Computed values

PBEsol run on marcasite-type FeP2 (Pnnm) (remark: without LO-TO splitting) finished: highest zone-center phonon frequency = 493 cm⁻¹
SevenNet-l3i5 (machine-learned potential) run on ZrSe2 (P42/nmc) (remark: without LO-TO splitting) finished: highest zone-center phonon frequency = 218 cm⁻¹
PET-OMat-S (machine-learned potential) run on TaAs (I41md) (remark: without LO-TO splitting) finished: highest zone-center phonon frequency = 254 cm⁻¹ [experiment: highest zone-centre phonon 260.9 cm⁻¹ (non-centrosymmetric body-centred tetragonal, single crystal, 300 K, polarized Raman scattering)]
revPBE run on PbZnS2 (P3m1) (remark: without LO-TO splitting) finished: highest zone-center phonon frequency = 284 cm⁻¹